DFT results

We ran PET-OMAD-S (machine-learned potential) on rhombohedral CGePb2 (R3m) and found that its V/N is 24.6 Å³ per atom.
In the lab, ZrRh (Pm-3m) shows a volume of 17.24 Å³/atom (diffraction). When cubic ZrRh intermetallic (Pm-3m) is calculated with DFT-LDA, the V/N is 16.9 Å³ per atom.
When tetragonal barium strontium hafnium oxide (BaSrHf2O6) (I-42m) is calculated with DFT (PBEsol) (remark: doubtful), the V/N is 14.0 Å³ per atom.
When Ge2SbGaTe5 (P3m1) is calculated with DFT-LDA, the V/N is 26.3 Å³ per atom.
When rhombohedral CuIn3 intermetallic (R-3m) is calculated with DFT (PBEsol), the V/N is 21.5 Å³ per atom.
When monoclinic W3Ag intermetallic (P2/m) (+3% biaxial strain parallel to (010)) is calculated with AM05, the V/N is 16.4 Å³ per atom.
Measurements on unstrained RuAl (Pm-3m) find a volume of 13.39 Å³/atom (diffraction). When B2 RuAl (Pm-3m) (-3% biaxial strain in the (001) plane) is calculated with DFT (PBE), the V/N is 13.2 Å³ per atom.
When hexagonal STeW (P-6m2) (+1.2% biaxial strain parallel to (0001)) is calculated with PBE+D3(BJ), the V/N is 20.9 Å³ per atom.
When orthorhombic sodium lithium magnesium fluoride (NaLiMg2F6) (Amm2) is calculated with PET-OMat-S (machine-learned potential), the V/N is 11.0 Å³ per atom.
We ran PET-OMat-S+D3(BJ) (machine-learned potential) on trigonal Mo4S3Se3Te2 (P3m1) (+2.4% biaxial strain parallel to (0001)) and found that its V/N is 20.5 Å³ per atom.
When orthorhombic gallium aluminum antimonide (Ga3AlSb4) (Pmm2) is calculated with SevenNet-l3i5 (machine-learned potential), the V/N is 29.7 Å³ per atom.
When orthorhombic Al3B3N4Sb2 (Amm2) is calculated with PBE+D3(BJ), the V/N is 13.5 Å³ per atom.
When monoclinic gallium aluminum oxide (Ga3AlO6) (Cm) (-1% biaxial strain parallel to (010)) is calculated with DFT (PBEsol), the V/N is 10.1 Å³ per atom.
We ran DFT (PBE) on rhombohedral gallium aluminum phosphide (GaAlP2) (R3m) (R3m site ordering, fraction of unlike pairs = 25%) and found that its V/N is 20.9 Å³ per atom.
We ran DFT (PBE) on SrZrNi10 (P6/mmm) and found that its V/N is 13.6 Å³ per atom.
We ran PET-OMat-S (machine-learned potential) on PbCd3Se2Te2 (R3m) and found that its V/N is 27.8 Å³ per atom.
When HgSe (F-43m) is measured, the volume is 27.98 Å³/atom (diffraction). We ran r2SCAN meta-GGA on zinc-blende HgSe (F-43m) and found that its V/N is 29.6 Å³ per atom.
When monoclinic yttrium gallium aluminum nitride (YGa2AlN4) (Pm) (+1.6% biaxial strain parallel to (001)) is calculated with DFT (PBEsol), the V/N is 12.8 Å³ per atom.
We ran MACE-MPA-0 (machine-learned potential) on GeBiSbTe4 (I-4m2) and found that its V/N is 32.9 Å³ per atom.
Experiment gives unstrained BaTiO3 (Amm2) a volume of 12.85 Å³/atom (diffraction). When orthorhombic barium titanium oxide (BaTiO3) (Amm2) (+2.4% biaxial strain parallel to (100)) is calculated with DFT (PBE), the V/N is 13.9 Å³ per atom.
We ran GFN1-xTB (tight binding) on trigonal MoNbS3Se (P3m1) and found that its V/N is 17.3 Å³ per atom.
Experiment gives unstrained NiSe (P63/mmc) a volume of 15.55 Å³/atom (diffraction). We ran DFT (PBE) on cubic nickel selenide (NiSe) (Fm-3m) (+1% biaxial strain parallel to (001)) and found that its V/N is 15.9 Å³ per atom.
When tetragonal lead cadmium telluride (Pb3CdTe4) (P4/mmm) is calculated with MACE-MPA-0 (machine-learned potential), the V/N is 33.9 Å³ per atom.
We ran DFT (PBE) on TiTa (P4/mmm) and found that its V/N is 17.9 Å³ per atom.
We ran PET-OMAD-S (machine-learned potential) on Ga3AlPBi3 (Cm) and found that its V/N is 28.4 Å³ per atom.
We ran r2SCAN meta-GGA on orthorhombic titanium nickel silicide (TiNiSi4) (Amm2) (pressurized to 5 GPa) and found that its V/N is 12.7 Å³ per atom.
We ran PET-OMat-S (machine-learned potential) on tetragonal Fe2Co3 intermetallic (I4/mmm) and found that its V/N is 11.4 Å³ per atom.
When Ba2Bi2O2Se3 (P21/c) is measured, the volume is 26.45 Å³/atom (295 K, diffraction). When monoclinic Ba2Bi2O2Se3 (C2/m) is calculated with PET-MAD-S 1.6 (machine-learned potential), the V/N is 26.9 Å³ per atom.
We ran DFT (PBE) on tetragonal magnesium tin nitride (MgSnN2) (P-4m2) and found that its V/N is 14.3 Å³ per atom.
When orthorhombic calcium cadmium zinc oxide (Ca2CdZnO4) (Pmm2) is calculated with DFT (PBEsol), the V/N is 12.4 Å³ per atom.
We ran r2SCAN meta-GGA on rhombohedral scandium yttrium oxide (ScYO3) (R3c) (-1.5% [0001] uniaxial strain) and found that its V/N is 12.8 Å³ per atom.
When trigonal FeNi5 intermetallic (P-3m1) (-2.4% [0001] uniaxial strain) is calculated with DFT (PBE), the V/N is 10.9 Å³ per atom.